Computed values

formula, symmetry, case, experiment, method, remark, result
HfZrTi2Si8, Cm, +0.5% (001) biaxial strain, -, PET-OMAD-S (machine-learned potential), -, E(ε) − E(0) 0.642 meV per atom; average of the two in-plane principal stresses (tension taken as positive) 1.395 GPa
MoWSe4, P-3m1, +2.4% uniaxial strain along [11-20], -, PBE+D3(BJ), -, reciprocal of the direction-averaged inverse hole effective mass 0.871 m₀; E(ε) − E(0) 5.933 meV per atom; applied uniaxial stress (σ > 0 for tension) 3.967 GPa
Sc2AlN3, I4/mmm, +2.4% (110) biaxial strain, -, PET-OMat-S+D3(BJ) (machine-learned potential), -, E(ε) − E(0) 16.02 meV per atom; average of the two in-plane principal stresses (tension taken as positive) 9.637 GPa
tetragonal perovskite BaTiO3, -, +0.5% (100) biaxial strain, "unstrained BaTiO3 (P4mm): electronic permittivity = 5.76 (square of refractive index), refractive index = 2.49 (at 514 nm)", PBEsol, -, lowest zone-center optical phonon frequency (negative if imaginary) -141.6 cm-1; ⟨ε_∞⟩ 6.153; long-wavelength index of refraction (isotropic average) 2.481
InTaN2O, C2/m, -, -, PBEsol, -, reciprocal of the direction-averaged inverse hole effective mass 0.382 m₀
CoTiCu2, Pmmm, -, -, PBEsol, -, mass per unit volume 8.150 g/cm^3; average distance from each atom to its closest neighbor 2.362 Å; length of lattice vector a 2.554 Å; unit-cell parameter b 3.872 Å; lattice constant c 4.820 Å; mean Ti-site bond distance (CN = 12) 2.584 Å
Sc2MnFeO6, Fm-3m, -, -, PBE, -, magnetic moment 0.51 μB/atom
ordered Sc0.5Al0.5N, R-3m, -, -, GW (G0W0@PBE), -, computed direct band gap 3.879 eV
In2Al3NP4, R3m, at 2 GPa, -, GFN1-xTB (tight binding), -, volume per atom 21.2 A^3/atom
Sr2ZrRuO6, I4/m, +3% (001) biaxial strain, -, PBEsol, -, "near-Fermi-level density of states (DOS, window half-width ≈ 0.2 eV) 0.271 states/eV per atom; spin polarisation in the vicinity of the Fermi level -93.89 %; largest local spin magnetic moment μ_spin 1.048 Bohr magnetons; E(ε) − E(0) 22.39 meV per atom; average of the two in-plane principal stresses (tension taken as positive) 9.077 GPa"
ZnSnO2, P4mm, -, -, LDA, doubtful, reciprocal of the direction-averaged inverse hole effective mass 0.819 m₀
Au2O3, Fdd2, -, volume = 12.95 Å³/atom (diffraction), PBE, -, volume per atom 13.9 A^3/atom
WC-type NbN, -, -, volume = 10.44 Å³/atom (diffraction), PBE, -, volume per atom 10.9 A^3/atom
rhombohedral CrCl3, R-3, -, "optical gap = 1.76 eV (single crystal, low-temperature absorbance)", LDA, -, computed direct band gap 1.563 eV
ε-TiH2, I4/mmm, -, "a = 4.44 Å (ε, face-centred tetragonal, face-centred tetragonal cell, cathodically formed hydride layer), density = 3.9 g/cm³ (tetragonal)", PBEsol, -, length of lattice vector a 3.177 Å; lattice constant c 4.135 Å; mass per unit volume 3.968 g/cm^3; average distance from each atom to its closest neighbor 1.895 Å; minimum distance from H to its nearest neighbors 1.895 Å; longest H–X distance (X = first-shell neighbor) 2.247 Å
antiperovskite Ca3SnO, Pm-3m, -, -, PBEsol, -, lowest zone-center optical phonon frequency (negative if imaginary) 117.0 cm-1